A V_Ga^{×} center in In3Ga3WO12 (R3) (38-atom supercell) was studied in DD-r2SCANH, where its calculated widest gap near the Fermi level equals 3.002 eV, its calculated gap between filled and empty levels equals 3.002 eV, its net spin moment of the cell equals 3 μB and its largest spin moment on one atom equals 1.023 μB.
Within r2SCAN meta-GGA, Zn substituting for Na (site 1 of 2) in Na2NiGaF7 (Imma) (1 in 8) (remark: not the ground state; doubtful: the moment doesn't fit the electron count, so bands are partly filled on this k-mesh) is found to have a calculated widest gap near the Fermi level of 2.388 eV and a calculated gap between filled and empty levels of 0.000 eV.
Within r2SCAN meta-GGA, Zr substituting for Zn in ZnCN2 (C2) (1 in 8) is found to have a calculated widest gap near the Fermi level of 1.531 eV and a calculated gap between filled and empty levels of 1.531 eV. In experiments on undoped ZnCN2 (I-42d), the band gap is 4.32 eV (indirect gap).
Cd2Zn5S6Te (R3m) was studied in PBE0, where its calculated widest gap near the Fermi level equals 1.738 eV and its calculated gap between filled and empty levels equals 1.738 eV.
V substituting for W in MoWO6 (P4mm) (1 in 4) was studied in PBE0 (remark: doubtful: the moment doesn't fit the electron count, so bands are partly filled on this k-mesh), where its calculated widest gap near the Fermi level equals 0.839 eV, its calculated gap between filled and empty levels equals 0.000 eV, its net spin moment of the cell equals 0.500 μB and its largest spin moment on one atom equals 0.130 μB.
Within HSE06+D3(BJ), a S_Cl center in Zr2Br3Cl3 (P-62m) (substituted fraction x = 1/9) (remark: doubtful: the cells may differ in a second way, such as a distortion that only some of them made, so their differences needn't come from the stated change) is found to have a calculated widest gap near the Fermi level of 0.875 eV and a calculated gap between filled and empty levels of 0.000 eV.
Within GGA-PBEsol, a N_O center (site 5 of 5) in Cs2Bi2O5 (P1) (10% N-doped) (remark: doubtful: the result may have an error that comes from the set-up or the analysis) is found to have a calculated widest gap near the Fermi level of 1.273 eV.
Within M06-2X, Li substituting for Cu in CuCNS (P63mc) (1 in 8) is found to have a calculated widest gap near the Fermi level of 6.134 eV and a calculated gap between filled and empty levels of 6.134 eV. Experiment gives undoped CuCNS (P63mc) a band gap of 3.6 eV.